DFT results

Q: What does LDA give for MgCdTe2 (space group P4/mmm)?
A: The density of states within about 0.4 eV of the Fermi level is 0.347 states/eV per atom.

Task: estimate the HSE06 result for orthorhombic YGe3 (space group Cmcm).
Answer: density of states within about 0.4 eV of the Fermi level 0.270 states/eV per atom

Task: estimate the r2SCAN result for tetragonal NiZn3 (space group I4/mmm).
Answer: formation energy -0.17 eV per atom

Task: estimate the LDA result for trigonal BaMgPH (space group P3m1).
Answer: hole mass (harmonic mean over directions) 0.496 m_e

Q: What does MACE-MPA-0 (machine-learned potential) give for SnGeO4 (space group Cmmm)?
A: The formation energy is -1.76 eV per atom.

Task: estimate the LDA (VWN) result for orthorhombic Pd5Pt5Ru2 (space group Pmmm) (1 + 1 superlattice).
Answer: density of states within about 0.4 eV of the Fermi level 1.518 states/eV per atom

Q: What does r2SCAN give for tetragonal Mg4Ta2Pd3Pt3 (space group P4/mmm) (1 + 1 superlattice)?
A: The density is 11.99 g/cm³, the mean distance to the nearest neighbour is 2.742 Å, the mean distance from Pt to its 12 nearest neighbours is 2.822 Å and the mean distance from Pd to its 12 nearest neighbours is 2.822 Å.

Task: estimate the MVS result for tetragonal NbPd (space group P4/nmm).
Answer: density of states within about 0.4 eV of the Fermi level 0.786 states/eV per atom

Task: estimate the PBEsol result for tetragonal HfGaSn2 (space group I4/mmm).
Answer: volume 20.9 Å³ per atom

Q: What does r²SCAN+D3(BJ) give for orthorhombic HfTiI5Br (space group Amm2) (2 + 2 superlattice)?
A: The density of states within about 0.4 eV of the Fermi level is 0.319 states/eV per atom.

Q: What does PBEsol give for NbPd3 (space group Pmmn)?
A: The calculated band gap is 0.00 eV.

Q: What does optB88-vdW give for rhombohedral Ti3Te2Se (space group R32) (remark: doubtful: it includes the strain energy of another functional's geometry)?
A: The formation energy is -0.72 eV per atom.

Q: What does r²SCAN+rVV10 give for hexagonal Zr6FeSe2 (space group P-62m)?
A: The volume is 19.2 Å³ per atom.

Q: What does vdW-DF-cx give for cubic SrTiO3 (space group Pm-3m)?
A: The median energy of the optical transitions is 5.342 eV.

Q: What does PBEsol give for monoclinic LuBiO4 (space group C2/c)?
A: The electron effective mass is 0.24 electron masses.

Task: estimate the PBEsol result for monoclinic Sr2Ag2Pd2ZnGe3 (space group P2) (2 + 2 superlattice).
Answer: formation energy -0.51 eV per atom

Q: What does PBEsol give for orthorhombic Ta2Mo2CoIrRh2 (space group Pmmm) (1 + 1 superlattice)?
A: The elastic Debye temperature is 391.1 K.

Task: estimate the r2SCAN result for cubic Co2GaGe (space group Fm-3m).
Answer: magnetic moment 0.35 μB per atom

Task: estimate the PBEsol result for monoclinic Mo2Fe3Co2Ni3 (space group Pm) (1 + 1 superlattice).
Answer: density of states within about 0.4 eV of the Fermi level 1.083 states/eV per atom, spin polarisation near the Fermi level -22.67 % and largest spin moment on one atom 2.176 μB

Q: What does MACE-MPA-0 (machine-learned potential) give for tetragonal MnFeNi4GaSi (space group P4/mmm) (1 + 1 superlattice)?
A: The formation energy is -0.31 eV per atom.

Task: estimate the HSE06 result for monoclinic CrMnAsP (space group P21) (2 + 2 superlattice) (remark: doubtful: it relaxed to a cell whose proportions differ from the given one's by over 8%).
Answer: formation energy -0.46 eV per atom

Task: estimate the PET-OMat-S (machine-learned potential) result for orthorhombic Rb2Pt3Se2S2 (space group Cmmm) (2 + 2 superlattice).
Answer: volume 27.9 Å³ per atom

Task: estimate the r2SCAN result for tetragonal Hf2Cu2SnSiP2 (space group P-4m2).
Answer: lattice constant a 3.677 Å, lattice constant c 9.478 Å, density 8.979 g/cm³, mean distance to the nearest neighbour 2.551 Å and mean distance from Hf to its 12 nearest neighbours 2.915 Å

Task: estimate the r2SCAN result for tetragonal Mo2RhCo (space group I4/mmm).
Answer: formation energy 0.01 eV per atom

Task: estimate the PET-OMat-S (machine-learned potential) result for tetragonal FeCoNi2 (space group P4/mmm).
Answer: volume 11.0 Å³ per atom

Task: estimate the HSE06 result for hexagonal Ba2CuAgSb2 (space group P-6m2) (1 + 1 superlattice).
Answer: volume 30.8 Å³ per atom

Task: estimate the PBEsol result for Hg4SrBiAs (space group R-3m) (2 + 2 superlattice).
Answer: formation energy -0.23 eV per atom

Task: estimate the EAM (force field) result for CoCuPtAl2 (space group Pmm2) (1 + 1 superlattice) (remark: doubtful: it relaxed to a cell whose proportions differ from the given one's by over 8%).
Answer: bulk modulus 118 GPa

Q: What does r2SCAN give for tetragonal Mo4IrRhCo2 (space group P4/nmm) (2 + 2 superlattice)?
A: The density is 12.08 g/cm³, the mean distance to the nearest neighbour is 2.675 Å, the lattice constant a is 3.783 Å, the lattice constant c is 15.31 Å, the mean distance from Rh to its 12 nearest neighbours is 2.684 Å and the mean distance from Ir to its 12 nearest neighbours is 2.688 Å.

Q: What does PBEsol+SOC give for MgHf2 (space group R-3m)?
A: The density of states within about 0.4 eV of the Fermi level is 0.696 states/eV per atom.

Task: estimate the PBEsol result for trigonal CaBeSbH (space group P3m1).
Answer: formation energy -0.60 eV per atom

Task: estimate the PBEsol result for tetragonal bismuth antimonate (space group I41/a).
Answer: volume 13.5 Å³ per atom
Measurements on BiSbO4 (C2/c) find a volume of 12.86 Å³/atom (293 K, diffraction).